Calculated properties

* CuZnTiO4 (Imma, No. 74): r2SCAN+U largest atomic moment 0.70 μB, magnetisation 0.00 T, lead of parallel spins over the best other order -1 meV per magnetic atom
* Tc4Os4CN (P3m1, No. 156): DFT (r2SCAN) bulk modulus 394 GPa
* BaLa2ZnS5 (I4/mcm, No. 140): DFT (PBEsol) volume 23.3 Å³ per atom; vs measured: volume = 24.20 Å³/atom (diffraction)
* Cd2Si2AsP3 (C2, No. 5): hybrid DFT (HSE06) computed least direct gap 1.91 eV
* Ti5CS4 (R-3m, No. 166): DFT (r2SCAN) formation energy -1.55 eV per atom
* ScMg3Al5C6 (13-1) (Cm, No. 8): DFT (r2SCAN) surface energy 1.52 J/m²
* Zn2GaAl2 (I4/mmm, No. 139): vdW-DF-cx magnetic moment 0.00 μB per atom
* Ba4Ir6O19 (I23, No. 197), wavelength: 633, thickness: 10: r2SCAN, from the optical spectrum plasma energy of the free electrons 0.93 eV
* Y2AsN (R-3m, No. 166): DFT (r2SCAN) shear modulus 65 GPa, Young's modulus 164 GPa
* MoGaAl4 (P6322), spin-orbit: if heavy: phonons alone in r2SCAN, at 300 K phonon-limited resistivity at 300 K 10.90 μΩ cm, mean free path of electrons at 300 K in r2SCAN, with any correction for spin-orbit coupling 25.2 nm
* Y2Ti3O9 (P2_12_12_1, No. 19): an optimally tuned hybrid (PBE-based, with a spin-orbit correction) computed excess of the least direct gap over the band gap, by the optimally tuned hybrid 0.04 eV
* GaAs: DFT (r2SCAN) static dielectric constant 13.6; vs measured: static permittivity = 12.5 (DC)
* BaTl2O (P4/nmm, No. 129): DFT (r2SCAN) volume 25.9 Å³ per atom
* AgGaTe2 (I-42d, No. 122): an optimally tuned hybrid with spin-orbit coupling computed band gap 1.14 eV; vs measured: band gap = 1.31 eV (chalcopyrite, 300 K, direct)
* Li5AgIn4Al2Te12 (10-1) (C2, No. 5): DFT (r2SCAN) surface energy 0.34 J/m²
* Ba2SrOs3Ir3B6 (Cmme), (100) surface: DFT (r2SCAN) surface energy 0.81 J/m²
* CsK8Br (100) (I4/mmm, No. 139): r2SCAN+rVV10 surface energy 0.16 J/m²
* Rb4ZnP2 (R-3m): hybrid DFT (HSE06) computed band gap 1.48 eV
* Rb2Hf3O6(O2) (P-1, No. 2): HSE06, of the electrons alone, at long wavelengths refractive index 1.740, birefringence 0.204
* Ta2Mn3Si (P6_3/mmc, No. 194): DFT (r2SCAN) formation energy -0.35 eV per atom
* Ga2GeSe (I-42d, No. 122), wavelength: 940, thickness: 800, diameter: 10, bias: 2.8, gap: HSE06, bands: hse06: AMSET (on HSE06's bands) mobility of electrons in the photodiode 2448.5 cm²/(V s), mobility of holes in the photodiode 96.9 cm²/(V s)
* LaSn6Ru3IrTe6 (R-3): a fit to the RPA's screening (on r2SCAN's bands) inverse range of the screening 1.29 Å⁻¹
* HgZn10Tl (I4_1/amd, No. 141): DFT (PBEsol) shear modulus 33 GPa, Young's modulus 87 GPa
* Al2SiO5 (I4_1/amd, No. 141): DFT (r2SCAN) formation energy -3.20 eV per atom; vs measured: Al2SiO5 (sillimanite, Pnma): formation enthalpy = -2584 kJ/mol, or -3.3477 eV/atom (298 K)